Calculated properties

Compound & Symmetry & Case & Functional & Remark & Net moment [μB per atom] & measured \\
\hline
Ba$_{3}$Ni$_{2}$O$_{6}$ & I4/mmm, tetragonal & (101) surface plane, 3.8 Å thick film & BEEF-vdW & - & 0.2 & - \\
K$_{2}$Pd$_{2}$CoS$_{4}$ & Fmmm, orthorhombic & (110) surface plane, 5.3 Å thick film & HISS & - & 0.1 & - \\
CoCrP$_{2}$ & Pmc2$_{1}$, orthorhombic & (110) surface plane, 8.2 Å thick film & v2-sregTM & - & 0.5 & - \\
Cs$_{2}$NiBr$_{5}$ & I4mm, tetragonal & (100) surface plane, 7.5 Å thick film & PBEsol+SOC & - & 0.1 & - \\
samarium oxyfluoride & Pnma, orthorhombic & (100) surface plane, 6.1 Å thick film & DFT-PBEsol & - & 1.7 & - \\
Co$_{3}$NiCu$_{3}$ & R3m, rhombohedral & - & DFT-PBEsol & - & 0.8 & - \\
K$_{2}$AgNiBr$_{6}$ & R$\bar{3}$, rhombohedral & - & DFT-HSE06 & - & 0.1 & - \\
TmVO4 & I41/amd & (100) surface, 7.1 Å film & mTASK & - & 0.3 & - \\
Y$_{2}$Co$_{2}$In & C2/c, monoclinic & - & DFT-PBEsol & - & 0.1 & - \\
CrFe2Pd8 & C2/m & - & DFT-PBEsol & not the ground state & 1.0 & - \\
CaIrO3 & Cmcm & - & BLYP & doubtful & 0.1 & saturation moment per atom 0.008 μB (polycrystal, 5 K, SQUID magnetometry) \\
FeRhPdZn & F-43m & - & DFT-r2SCAN & - & 1.0 & - \\
Sr$_{2}$Co$_{3}$O$_{5}$ & Immm, orthorhombic & - & DFT-r2SCAN & - & 0.8 & - \\
Fe8Al2Si & C2/m & (001) surface, 10.6 Å film & DFT-HSE06 & - & 1.9 & - \\
KMoPO$_{5}$Cl & P4/nmm, tetragonal & (100) surface plane, 12.9 Å thick film & r2SCAN+rVV10 & - & 0.1 & - \\
Ca3Co4Ga2 & C2/m & - & DFT-r2SCAN & - & 0.4 & - \\
ordered CuFeCoSn$_{0.5}$Ge$_{1.5}$ & Pmm2, orthorhombic & - & DFT-r2SCAN & - & 0.4 & - \\
La$_{2}$Fe$_{3}$ & P$\bar{3}$m1, trigonal & (10$\bar{1}$0) surface plane, 10.5 Å thick film & DFT-HSE06 & - & 1.2 & - \\
Ir2CoZn & R3m & (11-20) surface, 5.4 Å film & DFT-r2SCAN & - & 0.7 & - \\
Hf$_{2}$VS$_{4}$Te$_{2}$ & C2/m, monoclinic & - & MS-PBEl & doubtful: the run may have ended in a false, metastable or unconverged electronic or spin state & 0.0 & - \\
VRu$_{3}$Si$_{2}$ & P4/mmm, tetragonal & (110) surface plane, 8.2 Å thick film & DFT-r2SCAN & - & 0.0 & - \\
MnAu$_{3}$ & - & (100)-oriented film, thickness ≈ 8 Å & WC & - & 1.1 & - \\
IrCo6Ni5 & Immm & (001) surface, 15.7 Å film & DFT (LDA) & - & 1.2 & - \\
Na$_{2}$IrO$_{4}$ & C2/m, monoclinic & (001) surface plane, 10.4 Å thick film & DFT-PBEsol & - & 0.1 & - \\